Calculated properties

## Sn$_2$ZnMgO$_6$ [R3]
HSE06 hybrid DFT results
calculated smallest direct gap: 3.684 eV

## NbP [I4$_1$md], -4.5% biaxial strain in the (100) plane
DFT-LDA results
energy relative to the unstrained cell: 67.14 meV/atom
mean in-plane stress, positive in tension: -16.25 GPa

## MnW [P4/mmm]
PET-OMat-S (machine-learned potential) results
energy of formation: 0.1 eV per atom

## AgIn4AuSn4 [C2], +2.4% biaxial strain in the (010) plane
PET-OMat-S (machine-learned potential) results
volume: 26 Å³ per atom

## NiPtCoFe [Pmmm], +1% biaxial strain in the (001) plane
DFT-LDA results
density of states within about 0.2 eV of the Fermi level: 0.808 states/eV per atom
spin polarisation near the Fermi level: -38.36 %
largest spin moment on one atom: 2.796 μB

## Ge$_2$Bi$_2$STe$_4$ [R3m]
vdW-DF-C09 results
calculated smallest direct gap: 0.758 eV

## As [P6$_3$/mmc]
PBE+D3(BJ) results
energy relative to the Pm-3m structure: 164.7 meV/atom

## AlInYN$_3$ [P3m1], -3% biaxial strain in the (0001) plane
PBEsol+SOC results
remark: doubtful
hole mass (harmonic mean over directions): 0.637 m_e

## antifluorite Na$_2$S
HSE03 results
calculated smallest direct gap: 3.333 eV

## GaNbS4 [P2/m]
PET-OMAD-S+D3(BJ) (machine-learned potential) results
energy of formation: -0.8 eV per atom

## PbFI, 2D slab, -0.75% biaxial strain in its plane
vdW-DF-cx results
calculated band gap: 2.3 eV

## TiHfS$_4$, 2D slab, +3% biaxial strain in its plane
HSE06 hybrid DFT results
calculated smallest direct gap: 1.539 eV

## Ga$_2$TeSe [P-6m2], +2% uniaxial strain along [11-20]
r²SCAN+D3(BJ) results
calculated band gap: 0.4 eV
experimental value: GaTe0.5Se0.5 (alloy, monoclinic, C2/m): band gap = 1.8 eV (nanostructure, photoluminescence)

## rutile-type RuO$_2$, -1% uniaxial strain along [001]
optB88-vdW results
volume: 11 Å³ per atom
experimental value: unstrained RuO2 (P42/mnm): volume = 10.45 Å³/atom (diffraction)

## Sb$_2$S$_2$Te [I4$_1$md], on the lattice of Ga2S2Te
DFT (PBE) results
density of states within about 0.2 eV of the Fermi level: 0.623 states/eV per atom

## Sc5InN6 [P-3m1]
MACE-MPA-0 (machine-learned potential) results
energy of formation: -1.6 eV per atom

## Mg$_2$Br$_3$I [P3m1], +3% uniaxial strain along [11-20], other dimensions held
DFT-LDA results
calculated smallest direct gap: 2.670 eV

## CuAu-I ordered GaInAs$_2$, +1.6% biaxial strain in the (001) plane, other dimensions held
CHGNet 0.3.0 (machine-learned potential) results
remark: without LO-TO splitting
top optical phonon: 168 cm⁻¹

## IrMo [P-3m1]
LDA (VWN) results
calculated band gap: 0.0 eV
experimental value: IrMo (Pmma): band gap = 0 eV (a metal, no gap)

## Cd$_2$GeSiO$_6$ [R3]
DFT (PBEsol) results
lowest optical phonon at the zone centre (negative if imaginary): 112.1 cm⁻¹
mean electronic relative permittivity: 4.454
long-wavelength refractive index (mean over directions): 2.110
birefringence (extraordinary less ordinary index): 0.055

## PbSi5N8 [R-3m], +4.5% biaxial strain in the (0001) plane, other dimensions held
DFT (PBEsol) results
lowest optical phonon at the zone centre (negative if imaginary): 114.4 cm⁻¹

## LiMn [Pm-3m], on the lattice of MnV
r2SCAN meta-GGA results
net moment: 1.8 μB per atom

## RuCuAl2 [Cmmm], -0.5% biaxial strain in the (100) plane
DFT (PBEsol) results
longest distance from Ru to its first shell of neighbours: 3.035 Å
strain normal to the (100) plane: 0.652 %

## Ga$_4$AsSb$_3$ [Cm]
r2SCAN meta-GGA results
volume: 27 Å³ per atom

## antifluorite Li2Te [Fm-3m], -1.5% uniaxial strain along [001]
PET-OMAD-S (machine-learned potential) results
volume: 22 Å³ per atom
experimental value: unstrained Li2Te (Fm-3m): volume = 22.93 Å³/atom (diffraction)

## 2H-SiC [P63mc], started as wurtzite
DFT (PBEsol) results
transverse speed of sound in a polycrystal: 7.580 km/s
elastic Debye temperature: 1140 K
experimental value: SiC (phase not stated): transverse speed of sound = 7.27 km/s, Debye temperature = 1200 K (298 K)

## Sc2V2PtCu [P4/mmm]
DFT (PBEsol) results
density of states within about 0.2 eV of the Fermi level: 0.928 states/eV per atom

## In$_2$PAs [P-4m2]
DFT (PBEsol) results
lattice constant a: 4.230 Å
lattice constant c: 5.985 Å
density: 5.203 g/cm³
mean distance to the nearest neighbour: 2.577 Å

## NbZr$_2$HfO$_8$ [R-3m], at 7.5 GPa
AM05 results
remark: doubtful
density of states within about 0.4 eV of the Fermi level: 0.311 states/eV per atom

## WSnO$_5$ [Pm], -1.2% uniaxial strain along [001]
DFT (PBE) results
remark: doubtful
hole mass (harmonic mean over directions): 2.132 m_e

## wurtzite SiGe [P6$_3$mc]
r2SCAN meta-GGA results
elastic constant C13: 27.83 GPa
elastic constant C33: 204.4 GPa
elastic constant C44: 50.19 GPa
Poisson's ratio (Hill average): 0.203
Vickers hardness (empirical estimate): 9.480 GPa
longitudinal speed of sound in a polycrystal: 6.575 km/s

## In$_2$GeSiO$_7$ [Cm]
rSCAN results
remark: doubtful
hole mass (harmonic mean over directions): 2.181 m_e